Calculations on PbGaAlSe4 (P4/nbm) with HSE06 yield a lattice parameter a of 7.724 Å, a lattice constant c of 6.238 Å, a volumetric mass density of 5.530 g cm⁻³, an average nearest-neighbor distance of 2.522 Å and an average distance d_avg from Pb to the 8 nearest atoms of 3.252 Å.
Calculations on WMo2STe3Se2 (Cm) (+3% biaxial strain in the (001) plane) with r2SCAN+rVV10 yield a lattice parameter a of 18.07 Å, a b lattice parameter of 3.497 Å, a lattice constant c of 7.080 Å, a volumetric mass density of 7.248 g cm⁻³, an average nearest-neighbor distance of 2.573 Å and a smallest first-neighbour distance of molybdenum of 2.434 Å.
With HSE06, we obtain for Cu3N (Pm-3m) (+1.5% uniaxial strain along [111]) a lattice parameter a of 3.822 Å, a volumetric mass density of 6.089 g cm⁻³, an average nearest-neighbor distance of 1.911 Å, a smallest first-neighbour distance of nitrogen of 1.911 Å, a longest N bond length in the first coordination shell of 1.911 Å and an average strain perpendicular to the loading direction of -0.608 %. Experimentally, unstrained Cu3N (Pm-3m) has a density of 5.84 g/cm³ (298 K). Experimentally, unstrained Cu3N (ReO3 type, Pm-3m) has a = 3.807 Å.
With r2SCAN, we obtain for Ti2PtPdGa2 (P-6m2) a lattice parameter a of 4.382 Å, a lattice constant c of 5.472 Å, a volumetric mass density of 9.796 g cm⁻³ and an average nearest-neighbor distance of 2.595 Å.
Calculations on ZrTiMoN3 (P312) with r2SCAN yield a lattice parameter a of 5.130 Å, a lattice constant c of 5.617 Å, a volumetric mass density of 7.188 g cm⁻³ and an average nearest-neighbor distance of 2.172 Å.
With r2SCAN, we obtain for Fe2P-type Pd2Si a lattice parameter a of 6.475 Å, a lattice constant c of 3.496 Å, a volumetric mass density of 9.455 g cm⁻³, an average nearest-neighbor distance of 2.461 Å and a shortest interatomic distance involving Pd of 2.411 Å. In the lab, Pd2Si (P-62m) shows a = 6.496, c = 3.433 Å (Fe2P type) and a density of 9.589 g/cm³ (Fe2P type, X-ray density).
Calculations on SnGe (Pmna) (+1% uniaxial strain along [010]) with r2SCAN yield a lattice parameter a of 4.309 Å, a b lattice parameter of 8.806 Å, a lattice constant c of 6.081 Å, a volumetric mass density of 5.507 g cm⁻³, an average nearest-neighbor distance of 2.577 Å and a smallest first-neighbour distance of tin of 2.663 Å.
Calculations on LuMgNO (P4/mmm) (+1% biaxial strain in the (110) plane) with r2SCAN yield a lattice parameter a of 3.269 Å, a lattice constant c of 4.509 Å, a volumetric mass density of 7.900 g cm⁻³, an average nearest-neighbor distance of 2.254 Å, a smallest first-neighbour distance of magnesium of 2.254 Å and a longest Mg bond length in the first coordination shell of 2.329 Å.
Calculations on Li4ZnN2 (R-3m) with r2SCAN yield a lattice parameter a of 3.607 Å, a lattice constant c of 19.04 Å, a volumetric mass density of 2.813 g cm⁻³ and an average nearest-neighbor distance of 1.956 Å.
With r2SCAN, we obtain for ordered MgS0.5Se0.5 (R-3m) (-1% biaxial strain in the (0001) plane) a lattice parameter a of 3.730 Å, a lattice constant c of 18.56 Å, a volumetric mass density of 3.555 g cm⁻³, an average nearest-neighbor distance of 2.635 Å, a smallest first-neighbour distance of sulfur of 2.617 Å and a longest S bond length in the first coordination shell of 2.617 Å.
Calculations on B2NP (P3m1) with r2SCAN yield a lattice parameter a of 2.890 Å, a lattice constant c of 4.857 Å, a volumetric mass density of 3.147 g cm⁻³, an average nearest-neighbor distance of 1.697 Å, a smallest first-neighbour distance of phosphorus of 1.844 Å and a longest P bond length in the first coordination shell of 1.973 Å.
With r2SCAN, we obtain for RbGaH4 (F-43m) a lattice parameter a of 7.550 Å, a volumetric mass density of 2.458 g cm⁻³, an average nearest-neighbor distance of 1.841 Å, a smallest first-neighbour distance of rubidium of 3.140 Å and a longest Rb bond length in the first coordination shell of 3.140 Å.
With HSE06, we obtain for GaAl3AsSb3 (Amm2) a lattice parameter a of 4.282 Å, a b lattice parameter of 8.556 Å, a lattice constant c of 12.09 Å, a volumetric mass density of 4.431 g cm⁻³, an average nearest-neighbor distance of 2.574 Å and a smallest first-neighbour distance of antimony of 2.624 Å.
Calculations on PtSeTe (P-3m1) with rVV10 yield a lattice parameter a of 3.988 Å, a lattice constant c of 10.44 Å, a volumetric mass density of 9.280 g cm⁻³ and an average nearest-neighbor distance of 2.671 Å.
With r2SCAN, we obtain for Mg4Zn3O7 (I4/mmm) a lattice parameter a of 2.990 Å, a lattice constant c of 29.69 Å, a volumetric mass density of 5.071 g cm⁻³, an average nearest-neighbor distance of 2.098 Å, a smallest first-neighbour distance of zinc of 2.114 Å and a longest Zn bond length in the first coordination shell of 2.172 Å.
With r2SCAN, we obtain for Y2Ni2Te (P-6m2) (-1% biaxial strain in the (0001) plane) a lattice parameter a of 3.984 Å, a lattice constant c of 7.991 Å, a volumetric mass density of 6.392 g cm⁻³, an average nearest-neighbor distance of 2.727 Å, a smallest first-neighbour distance of tellurium of 3.161 Å and a longest Te bond length in the first coordination shell of 3.161 Å.
Calculations on SrO2 (Cmcm) with PBEsol yield a lattice parameter a of 5.158 Å, a b lattice parameter of 8.150 Å, a lattice constant c of 4.859 Å, a volumetric mass density of 3.889 g cm⁻³, an average nearest-neighbor distance of 1.817 Å and an average distance d_avg from Sr to the 8 nearest atoms of 2.525 Å. Measurements on SrO2 (tetragonal, I4/mmm) find a density of 4.71 g/cm³ (X-ray density).
With r2SCAN, we obtain for Ba2CaO3 (C2/c) a lattice parameter a of 6.363 Å, a b lattice parameter of 11.86 Å, a lattice constant c of 12.97 Å, a volumetric mass density of 4.939 g cm⁻³, an average nearest-neighbor distance of 2.321 Å and a cell angle beta (conventional cell) of 94.81 °.
Calculations on Zr2N2Te (P63/mmc) with r2SCAN yield a lattice parameter a of 3.705 Å, a lattice constant c of 14.08 Å, a volumetric mass density of 6.706 g cm⁻³, an average nearest-neighbor distance of 2.348 Å, a smallest first-neighbour distance of nitrogen of 2.160 Å and a longest N bond length in the first coordination shell of 2.176 Å.
With r2SCAN, we obtain for LuGaNb2O8 (Cm) a lattice parameter a of 12.89 Å, a b lattice parameter of 3.873 Å, a lattice constant c of 6.858 Å, a volumetric mass density of 5.663 g cm⁻³, an average nearest-neighbor distance of 1.921 Å and a cell angle beta (conventional cell) of 106.9 °.
With HSE06+D3, we obtain for ZrSe2Br2 (C2/m) (-2.4% biaxial strain in the (001) plane) a lattice parameter a of 6.624 Å, a b lattice parameter of 12.13 Å, a lattice constant c of 7.379 Å, a volumetric mass density of 4.945 g cm⁻³, an average nearest-neighbor distance of 2.538 Å and a smallest first-neighbour distance of zirconium of 2.691 Å.
Calculations on PbN3Cl (P21/m) with PBEsol yield a lattice parameter a of 5.380 Å, a b lattice parameter of 4.180 Å, a lattice constant c of 7.549 Å, a volumetric mass density of 5.669 g cm⁻³, an average nearest-neighbor distance of 1.839 Å and a cell angle beta (conventional cell) of 100.8 °.
Calculations on GaAlB2N4 (Pm) with r2SCAN yield a lattice parameter a of 4.622 Å, a b lattice parameter of 2.828 Å, a lattice constant c of 5.038 Å, a volumetric mass density of 4.397 g cm⁻³, an average nearest-neighbor distance of 1.666 Å and a cell angle beta (conventional cell) of 90.15 °.
With r2SCAN, we obtain for LaNbO4 (I41/a) (+3% uniaxial strain along [001]) a lattice parameter a of 5.370 Å, a lattice constant c of 11.97 Å, a volumetric mass density of 5.691 g cm⁻³, an average nearest-neighbor distance of 1.971 Å, a smallest first-neighbour distance of oxygen of 1.866 Å and a longest O bond length in the first coordination shell of 1.866 Å. As measured, unstrained LaNbO4 (monoclinic, C2/c) has a density of 5.906 g/cm³ (powder, X-ray density, XRD unit cell).
Calculations on LaPtSb (P63mc) with r2SCAN yield a lattice parameter a of 4.576 Å, a lattice constant c of 8.438 Å, a volumetric mass density of 9.890 g cm⁻³ and an average nearest-neighbor distance of 2.853 Å. In experiments on LaPtSb (P63mc), a = 4.56, c = 8.287 Å (film, 40 nm, X-ray diffraction).
With r2SCAN, we obtain for Ti3MoSi2 (Fmm2) (+2% uniaxial strain along [010]) a lattice parameter a of 4.930 Å, a b lattice parameter of 8.601 Å, a lattice constant c of 8.603 Å, a volumetric mass density of 5.384 g cm⁻³, an average nearest-neighbor distance of 2.556 Å and a smallest first-neighbour distance of titanium of 2.597 Å.
Calculations on BeZnSe2 (Pmn21) with r2SCAN yield a lattice parameter a of 3.817 Å, a b lattice parameter of 7.676 Å, a lattice constant c of 5.411 Å, a volumetric mass density of 4.867 g cm⁻³, an average nearest-neighbor distance of 2.281 Å and an average distance d_avg from Zn to the 4 nearest atoms of 2.433 Å.
Calculations on BaPdO3 (P63mc) (-2.4% uniaxial strain along [11-20]) with r2SCAN yield a lattice parameter a of 5.722 Å, a lattice constant c of 5.338 Å, a volumetric mass density of 6.509 g cm⁻³, an average nearest-neighbor distance of 2.160 Å, a smallest first-neighbour distance of oxygen of 2.006 Å and a longest O bond length in the first coordination shell of 2.023 Å.
Calculations on Au2Ge2BiSb (Pm) (+1% uniaxial strain along [001]) with r2SCAN yield a lattice parameter a of 5.001 Å, a volumetric mass density of 10.57 g cm⁻³, an average nearest-neighbor distance of 2.697 Å, a smallest first-neighbour distance of germanium of 2.605 Å and a longest Ge bond length in the first coordination shell of 2.656 Å.
Calculations on TiAs (P-6m2) (-1% biaxial strain in the (0001) plane) with r2SCAN yield a lattice parameter a of 3.450 Å, a lattice constant c of 3.365 Å, a volumetric mass density of 5.878 g cm⁻³, an average nearest-neighbor distance of 2.607 Å, a smallest first-neighbour distance of arsenic of 2.607 Å and a longest As bond length in the first coordination shell of 2.607 Å.
With PBEsol, we obtain for ordered Sn0.8Ge0.2Te (I4) a lattice parameter a of 9.828 Å, a lattice constant c of 6.254 Å, a volumetric mass density of 6.518 g cm⁻³ and an average nearest-neighbor distance of 2.988 Å.
Calculations on GaAl3As3Sb (Cm) (-1.5% biaxial strain in the (100) plane) with HSE06 yield a lattice parameter a of 13.69 Å, a b lattice parameter of 4.040 Å, a lattice constant c of 6.999 Å, a volumetric mass density of 4.329 g cm⁻³, an average nearest-neighbor distance of 2.465 Å and a smallest first-neighbour distance of aluminum of 2.444 Å.